Q: What does HSE06 give for P substituting for O (site 1 of 2) in rhombohedral Ni4CaO8 [No. 166] (1 in 16)?
A: The calculated largest gap near EF is 0.920 eV, the calculated HOMO-LUMO gap is 0.000 eV, the total spin moment ms of the cell is 3 Bohr magnetons and the maximum site-projected spin moment is 1.690 Bohr magnetons.

Q: What does r²SCAN give for FrCuCl3 [C2/c]?
A: The calculated largest gap near EF is 3.425 eV and the calculated HOMO-LUMO gap is 0.926 eV.

Q: What does LDA give for a neutral Ga vacancy (site 2 of 2) in BaGa2SiSe6 [P1] (30-atom cell)?
A: The calculated largest gap near EF is 1.008 eV and the calculated HOMO-LUMO gap is 0.127 eV.
In experiments on undoped BaGa2SiSe6 (alloy, R3), the band gap is 2.88 eV.

Task: estimate the HISS result for NaCaClBr2 [Cmcm].
Answer: calculated largest gap near EF 6.051 eV and calculated HOMO-LUMO gap 6.051 eV

Task: estimate the HSE06 result for Ge substituting for C in rhombohedral Sc2C3N6 [No. 167] (1 in 12).
Answer: calculated largest gap near EF 4.091 eV and calculated HOMO-LUMO gap 4.091 eV

Task: estimate the r²SCAN result for the neutral O vacancy (next to 2 Sn and 1 Zn) in orthorhombic ZnSn2O3 [No. 31] (24-atom cell).
Answer: calculated largest gap near EF 1.061 eV and calculated HOMO-LUMO gap 1.061 eV

Task: estimate the N12 result for tetragonal Zn3CdS4 [No. 115].
Answer: calculated largest gap near EF 2.045 eV and calculated HOMO-LUMO gap 2.045 eV
Measurements on Cd0.25Zn0.75S (alloy, P63mc) find a band gap of 3.2 eV (film, optical absorption).

Task: estimate the DD-r2SCANH result for monoclinic antimony sulphoiodide (SbSI) [No. 12].
Answer: calculated largest gap near EF 2.189 eV and calculated HOMO-LUMO gap 2.189 eV
In experiments on SbSI (paraelectric orthorhombic Pnma), the band gap is 1.89 eV (single crystal, 300 K, optical absorption spectroscopy).